Calculations on EuHCl in P4/nmm (under uniaxial strain of +1% in the [110] direction, other dimensions fixed) with PBEsol+U yield a largest spin moment on one atom of 6.780 μB.
With LDA+U, we obtain for PtNiLa₂O₆ in C2/m (↑↑ spin arrangement) a largest spin moment on one atom of 1.663 μB.
With HSE06, we obtain for ferberite (WFeO₄) ((001)-plane biaxial strain: +1.5%) a largest spin moment on one atom of 3.682 μB. When unstrained WFeO4 (P2/c) is measured, the ordered moment is 4.75 μB (for Fe, 30 K, neutron powder diffraction).
Calculations on PtNiPb2O6 in R3 with HSE06 yield a largest spin moment on one atom of 1.719 μB.
With PBE+U, we obtain for Zn₆Eu₂Ge₃ in P6̄2m a largest spin moment on one atom of 6.730 μB.
Calculations on CoV₃ScO₈ in Cc with PBE+U yield a largest spin moment on one atom of 2.680 μB.
Calculations on MnLiNaS₂ in Cm with mBEEF yield a largest spin moment on one atom of 4.356 μB.
With PBEsol+U, we obtain for Sr3MgFe2O9 in P-3m1 (-4.5% biaxial strain in the (0001) plane, other dimensions held) a largest spin moment on one atom of 2.889 μB.
With LDA, we obtain for CrHfF6 in I4/mmm (at 3 GPa) a largest spin moment on one atom of 3.425 μB.
Calculations on rokühnite (H₄FeO₂Cl₂) (+3% [001] uniaxial strain) with vdW-DF-cx yield a largest spin moment on one atom of 3.528 μB and a uniaxial stress, positive in tension of 1.050 GPa.
With HSE06, we obtain for VHgF₆ in R3̄ a largest spin moment on one atom of 0.966 μB.
With PBEsol, we obtain for Mn₂Mg₂S₃Se in Cm a largest spin moment on one atom of 4.082 μB.